HSE06 predicts that ordered Ga0.5Al1.5AsBi [P3m1] has a wavenumber of the lowest-lying optical phonon at the Brillouin zone centre (negative if imaginary) of 32.76 cm-1.

r2SCAN predicts that scandium nickel germanide (Sc2Ni2Ge) [Immm] has a wavenumber of the lowest-lying optical phonon at the Brillouin zone centre (negative if imaginary) of 120.5 cm-1.

PBEsol gives half-Heusler YNiSb (biaxially strained by -2.4% in the (001) plane) a wavenumber of the lowest-lying optical phonon at the Brillouin zone centre (negative if imaginary) of 172.2 cm-1, a mean κ_lat (T = 300 K) of 11.42 W/mK, a lattice contribution to the thermal conductivity normal to the c axis at 300 K of 12.08 W/mK, a lattice thermal conductivity in the c direction at 300 K of 10.10 W/mK and an isotropic average of the lattice thermal conductivity tensor at 300 K in the absence of isotopic disorder of 11.72 W/mK. In the lab, unstrained YNiSb (F-43m) shows a thermal conductivity of 2.3 W/(m K) (300 K, lattice part).

SG4 gives aluminum diboride (AlB2) [P6/mmm] (+2.4% strain along the [11-20] axis, no transverse cell relaxation) a wavenumber of the lowest-lying optical phonon at the Brillouin zone centre (negative if imaginary) of 281.1 cm-1.

PBEsol predicts that MgV2O6 [C2/m] (-0.8% biaxial strain in the (001) plane) (remark: doubtful: this method may have relaxed the cell to another structure than the given one) has a wavenumber of the lowest-lying optical phonon at the Brillouin zone centre (negative if imaginary) of 94.82 cm-1 and an average high-frequency dielectric constant of 4.121.

r2SCAN+D3(BJ)-ATM gives brookite titania a wavenumber of the lowest-lying optical phonon at the Brillouin zone centre (negative if imaginary) of 125.1 cm-1, an average high-frequency dielectric constant of 6.367 and a directionally averaged long-wavelength refractive index of 2.523. Measurements on TiO2 (Pbca) find a refractive index of 2.6 (brookite, at 500 nm). Measurements on TiO2 (rutile, P42/mnm) find an electronic permittivity of 7.37 (weighted mean over directions).

PET-OMat-S (machine-learned potential) predicts that the W-Pd-In compound WPd3In2 [P4/mmm] has a wavenumber of the lowest-lying optical phonon at the Brillouin zone centre (negative if imaginary) of 51.36 cm-1.

PBEsol predicts that strontium copper nitride (Sr6CuN) [C2/m] has a wavenumber of the lowest-lying optical phonon at the Brillouin zone centre (negative if imaginary) of 51.37 cm-1.

HSE06+D3(BJ) predicts that chromium iridium telluride (CrIrTe) [Cmcm] has a wavenumber of the lowest-lying optical phonon at the Brillouin zone centre (negative if imaginary) of 87.04 cm-1.

HSE06 predicts that ordered Sc3Ta0.5Nb0.5O [Fm-3m] has a wavenumber of the lowest-lying optical phonon at the Brillouin zone centre (negative if imaginary) of -84.39 cm-1.

PBEsol predicts that MgZnSe2 [R3m] (at 3 GPa) has a wavenumber of the lowest-lying optical phonon at the Brillouin zone centre (negative if imaginary) of 45.21 cm-1, a mean κ_lat (T = 300 K) of 9.731 W/mK, a lattice contribution to the thermal conductivity normal to the c axis at 300 K of 10.21 W/mK, a lattice thermal conductivity in the c direction at 300 K of 8.773 W/mK and an isotropic average of the lattice thermal conductivity tensor at 300 K in the absence of isotopic disorder of 10.13 W/mK.

HSE06+D3 predicts that boron monoselenide (BSe) [R-3m] has a wavenumber of the lowest-lying optical phonon at the Brillouin zone centre (negative if imaginary) of 132.4 cm-1.

Stillinger-Weber (force field) gives ordered Cd0.8Hg0.2Se [R3m] (P = 8 GPa) a wavenumber of the lowest-lying optical phonon at the Brillouin zone centre (negative if imaginary) of 35.80 cm-1.

r2SCAN gives LaCoPoO6 [P312] a wavenumber of the lowest-lying optical phonon at the Brillouin zone centre (negative if imaginary) of 115.0 cm-1, an average high-frequency dielectric constant of 5.820 and a directionally averaged long-wavelength refractive index of 2.413.

PBEsol predicts that Ba2SrS3 [Immm] has a wavenumber of the lowest-lying optical phonon at the Brillouin zone centre (negative if imaginary) of 78.33 cm-1.

MACE-MPA-0 (machine-learned potential) predicts that Bi1 In4 Sb3 [P-43m] has a wavenumber of the lowest-lying optical phonon at the Brillouin zone centre (negative if imaginary) of 37.36 cm-1.